Computed values

When the tetragonal SrCdGa3 (112) surface (I-4m2, tetragonal) is calculated with r²SCAN (remark: on (112), next to Cd, Ga and Sr), the energy of H2's fragments side by side in r2SCAN is -0.47 eV.

When C6Te2F12 (P21/c) is calculated with DD-RSH-CAM with spin-orbit coupling, the calculated excess of the least direct gap over the band gap by DD-RSH-CAM is 0.03 eV.

When the tetragonal Pt8Ge (411) surface (I4/mmm, tetragonal) is calculated with r²SCAN, the surface energy is 1.66 J/m².

When the stannite-type Cu2CdSnTe4 (102) surface (against: Si) is calculated with HSE06, as a correction to r2SCAN+rVV10, the ionisation energy by HSE06 is 5.18 eV and the electron affinity by HSE06 is 4.49 eV.

When the (001) surface of W3B2 (Fddd) (slab: large) is calculated with RPBE, the adsorption energy of H by RPBE is -0.44 eV, the adsorption energy of OH by RPBE is -0.263 eV and the adsorption energy of H less that of OH by RPBE is -0.18 eV.

When orthorhombic AgCd2AlS4 (Pmn2_1, orthorhombic) is calculated with HSE, the magnetic moment is 0.00 μB per atom.

We ran r²SCAN on the (110) surface of MgZr2O5 (Cmcm) and found that its ionization energy is 6.80 eV.

We ran r²SCAN on rhombohedral SrCa6O(PO4)4 (R-3m, rhombohedral) and found that its formation energy is -3.16 eV per atom.

We ran r2SCAN+rVV10 on tetragonal SrMgIn3 (I-4m2, tetragonal) and found that its density is 5.51 g/cm³, its energy above competing phases is -12 meV/atom, its cohesive energy is 2.78 eV/atom and its states at Fermi level is 0.23 per eV per atom.

When rhombohedral ordered In1.5Ga0.5O3 (R-3, rhombohedral) is calculated with r²SCAN, the volume is 12.2 Å³ per atom.

When thortveitite-type indium disilicate is calculated with r2SCAN+rVV10, the volume is 11.9 Å³ per atom. Measurements on it find a volume of 11.89 Å³/atom (300 K, diffraction).

When FeNi8 (I4/mmm) is calculated with r²SCAN, the formation energy is -0.06 eV per atom.